## ZrZnO3 (space group R-3)
PBEsol results
calculated smallest direct gap: 3.951 eV

## Cd4SbAsCl2 (space group I-4)
r2SCAN results
electron effective mass m*: 0.12 m_0

## Ni2Y3O6 (space group I4/mmm)
WC results
DOS within ~0.4 eV of EF: 0.285 states/eV per atom

## GaIn4AsP4 (space group Imm2)
LDA results
E_f: -0.23 eV per atom

## Sn2PbZnP3Sb (space group P1), +0.5% biaxial strain in the (100) plane
r2SCAN results
energy difference ΔE with respect to the unstrained lattice: 0.192 meV atom⁻¹
average in-plane normal stress (+ tensile, − compressive): 0.222 GPa

## Sc2Ge (space group P-3m1)
LDA results
remark: without LO-TO splitting
highest-frequency Γ mode without LO–TO splitting: 239 cm⁻¹

## AlGaHfTi (space group Pmmm), on the lattice of TiNbGaAl
HISS results
DOS within ~0.2 eV of EF: 0.409 states/eV per atom
mean magnitude of the group velocity on the Fermi surface: 6.110 10⁵ m/s

## OsNb11 (space group Immm), at 3 GPa
r2SCAN results
V/N: 17.3 Å^3/atom

## FeSi (space group P6/mmm), on the lattice of FeGe
HISS results
DOS within ~0.2 eV of EF: 0.251 states/eV per atom
spin polarization ratio near the Fermi energy: 1.64 %
max. atomic spin moment ms: 2.988 μB

## Cu4Ti (space group I4/m)
LDA results
E_f: -0.10 eV per atom
measured: Cu4Ti (Pnma): formation enthalpy -27.65 kJ/mol, or -0.05731 eV/atom (calorimetry)

## FeZnP2O7 (space group P1)
r2SCAN results
remark: without LO-TO splitting
highest-frequency Γ mode without LO–TO splitting: 1115 cm⁻¹

## CaCuAg (space group Imma)
PBEsol results
V/N: 19.0 Å^3/atom